DFT results

With GGA-PBE, we obtain for Al1 Ga1 In2 N4 (space group #156) a cell volume per atom of 13.6 A^3/atom.
With r²SCAN, we obtain for Al1 Ga1 In2 Te4 (space group #23) a cell volume per atom of 30.8 A^3/atom.
With GGA-PBEsol, we obtain for NaCl-type NaH a cell volume per atom of 13.6 A^3/atom. As measured, it has a volume of 14.53 Å³/atom (diffraction).
With SevenNet-l3i5 (machine-learned potential), we obtain for CoNi (space group R-3m) a cell volume per atom of 10.7 A^3/atom.
With EAM (force field), we obtain for CoAl3 (space group R-3m) a cell volume per atom of 14.1 A^3/atom.
With r²SCAN, we obtain for Al5 As4 In3 P4 (space group #1) a cell volume per atom of 23.5 A^3/atom.
Calculations on Al3 As6 B2 In1 (space group #1) with MACE-MPA-0 (machine-learned potential) yield a cell volume per atom of 21.2 A^3/atom.
Calculations on Ge2 Ni4 Pt1 Si1 Ti4 (space group #6) with GGA-PBE yield a cell volume per atom of 14.1 A^3/atom.
Calculations on TiTaSi2 (space group Immm) with GGA-PBE yield a cell volume per atom of 15.3 A^3/atom.
Calculations on Al2 Ga1 In1 N6 Sc2 (space group #8) with GGA-PBE yield a cell volume per atom of 12.9 A^3/atom.
With r²SCAN, we obtain for AgCuI2 (space group P3m1) a cell volume per atom of 31.1 A^3/atom.
Calculations on Co1 Ni1 Rh2 Ti4 (space group #123) with PET-OMat-S (machine-learned potential) yield a cell volume per atom of 14.3 A^3/atom.
Calculations on delta-GaSe with PBE+D4 yield a cell volume per atom of 24.4 A^3/atom. As measured, it has a volume of 24.41 Å³/atom (diffraction).
Calculations on Mo1 O6 W1 (space group #38) with WC yield a cell volume per atom of 14.0 A^3/atom.
Calculations on C1 Ge1 Si2 (space group #186) with PET-OMat-S (machine-learned potential) yield a cell volume per atom of 15.3 A^3/atom.
With LDA, we obtain for CaC2-type LaC<sub>2</sub> a cell volume per atom of 16.2 A^3/atom. Measurements on LaC2 (I4/mmm) find a volume of 16.95 Å³/atom (diffraction).